First-principles data

r2SCAN predicts that CaBe2O3 (Cmc21) has a bulk modulus of 156 GPa.
r2SCAN predicts that Y2AuZn2Sn (P3m1) has a density of 7.84 g/cm³, an energy above competing phases of 25 meV/atom, a cohesive energy of 3.67 eV/atom and a states at Fermi level of 0.40 per eV per atom.
r2SCAN gives V3Os (Fm-3m) a density of 10.75 g/cm³, an energy above competing phases of -27 meV/atom, a cohesive energy of 5.95 eV/atom and a states at Fermi level of 0.47 per eV per atom.
r²SCAN0 gives MgCO3 (P6_322) a formation energy of -2.2 eV/atom. Measurements on MgCO3 (R-3c) find a formation enthalpy of -1095.8 kJ/mol (298 K).
r2SCAN predicts that Cu4Mn3O8 (P2/m) (remark: the magnetic order is undecided) has a lead of parallel spins over the best other order of 0.5 meV per magnetic atom.
r2SCAN gives K3Fe5O10 (Cm) a density of 3.91 g/cm³ and a cohesive energy of 4.65 eV/atom.
r²SCANh gives Mg2ZnBe2Se5 (C2) a volume of 22 Å³/atom.
r2SCAN predicts that TlYbS2 (R-3m) has a volume of 25 Å³/atom.
r²SCAN+U+rVV10 gives MnCl3 (R-3) a calculated band gap of 0.0 eV.
r2SCAN gives AcOCl (P4/nmm) a density of 7.15 g/cm³, an energy above competing phases of -233 meV/atom and a cohesive energy of 6.06 eV/atom. In experiments on it, the density is 7.23 g/cm³ (PbFCl type, X-ray density from lattice constants, X-ray diffraction).
r2SCAN predicts that EuIn4 (C2/m) has a volume of 28 Å³/atom. Experiment gives EuIn4 (C2/m) a volume of 27.29 Å³/atom (diffraction).
r²SCAN+U predicts that Ca5Fe3O12 (P-1) has a volume of 11 Å³/atom.
PBE predicts that BiCl3 (Pnma) has a formation energy of -1.0 eV/atom. Measurements on BiCl3 (phase not stated) find a formation enthalpy of -379 kJ/mol (298 K).
r2SCAN gives Zr6Ta3Mo2C9 (C2/m) a magnetic moment of 0.0 μB/atom.
r2SCAN gives Co2Ni2B (Ibam) a magnetic moment of 0.8 μB/atom.
PBE gives SrLaO2I (Cmcm) a volume of 25 Å³/atom.
r²SCAN+U+rVV10 gives VSBr3 (Cmm2) a density of 3.93 g/cm³, an energy above competing phases of 239 meV/atom and a states at Fermi level of 0.35 per eV per atom.
r2SCAN gives CsAuHg (Pnma) a volume of 33 Å³/atom.
r2SCAN predicts that rock-salt YN has a volume of 15 Å³/atom. In the lab, YN (Fm-3m) shows a volume of 14.65 Å³/atom (diffraction).
r2SCAN gives BaSbS (P4/nmm) a magnetic moment of 0.0 μB/atom.
r2SCAN predicts that LiRhS2 (R-3m) has a density of 4.54 g/cm³, an energy above competing phases of 47 meV/atom and a cohesive energy of 4.16 eV/atom.
HSE06 gives Sr2Pb(PO4)2 (R-3m) a calculated band gap of 5.9 eV.
HSE06 gives delafossite LaCuO2 a magnetic moment of 0.0 μB/atom.
r2SCAN gives KSbF6 (R-3m) a magnetic moment of 0.0 μB/atom.
r2SCAN gives LiBaAuC4 (C2) a magnetic moment of 0.0 μB/atom.
r2SCAN predicts that CaPbTeO6 (P4_2nm) has a formation energy of -1.6 eV/atom.
PBE predicts that Cs2MgSiO4 (F-43m) has a formation energy of -2.4 eV/atom.
r²SCAN+U gives CsFeO (I4/mmm) a density of 4.26 g/cm³.
r²SCAN+U gives LiV2O5 (Cm) (element: Li) an energy above rivals once emptied of Li of 43 meV per atom.
r²SCAN+rVV10 gives BaCuP (P63/mmc) a volume of 23 Å³/atom.
G0W0 with the Bethe-Salpeter equation (from r²SCAN) predicts that KTaCl6 (C2/c) has a calculated optical gap by G0W0 and the Bethe-Salpeter equation of 3.42 eV, an energy of the lowest direct exciton by G0W0 and the Bethe-Salpeter equation of 3.44 eV and a calculated binding energy of the exciton that the optical gap counts of 1.60 eV.
r²SCAN+rVV10 gives KHg2TlAs2 (P2_1/m) a density of 8.62 g/cm³, a cohesive energy of 2.01 eV/atom and a states at Fermi level of 0.016 per eV per atom.